Simulation summary

compound & space group & case & functional & result & expt. \\
\hline
Cs2NaAlF6 & Fm-3m & - & r²SCAN+rVV10 & calculated density 4.60 g cm⁻³; formation energy with respect to competing phases 12 meV per atom; cohesive energy of the solid 4.66 eV per atom & - \\
CsMnNbSe₄ & No. 82 & - & r²SCAN & formation enthalpy -1.1 eV per atom & - \\
NiTe & R-3m & - & r²SCAN+rVV10 & atomic volume 21 Å^3/atom & NiTe (P63/mmc): volume = 18.15 Å³/atom (diffraction) \\
CrB-type ThCo & - & - & r²SCAN & calculated energy gap 0.0 eV & - \\
Ni₂ScRuO₆ & No. 146 & - & r²SCAN+U & calculated smallest direct band-gap energy Eg,dir 1.43 eV & - \\
CsBiFe₂O₅ & No. 26 & - & r²SCAN+U & formation enthalpy -1.6 eV per atom & - \\
Mo₄CuB₃ & No. 140 & non-spin-polarized & r²SCAN & formation enthalpy -0.3 eV per atom & - \\
TiNiZn & No. 194 & - & r²SCAN & formation enthalpy -0.3 eV per atom & - \\
Li₃La₂N₃ & No. 166 & - & r²SCAN & bulk modulus B0 109 GPa & - \\
Rb2O3(ClO4) & Pmn21 & - & r²SCAN & atomic volume 20 Å^3/atom & - \\
Lu₂ZnHfO₆ & No. 73 & - & r²SCANh & net magnetic moment μ 0.0 μ_B/atom & - \\
rorisite (CaClF) & - & - & GGA-PBE & net magnetic moment μ 0.0 μ_B/atom & - \\
Th2RhAgPb2 & P63mc & - & r²SCAN & net magnetic moment μ 0.0 μ_B/atom & - \\
Hf₃Ni₂Sn₃ & No. 63 & - & GGA-PBE & atomic volume 19 Å^3/atom & - \\
MgIrZn₂ & No. 139 & - & r²SCAN & formation enthalpy -0.3 eV per atom & - \\
Cu₂B₂SeS₃ & No. 5 & - & HSE & calculated energy gap 2.5 eV & - \\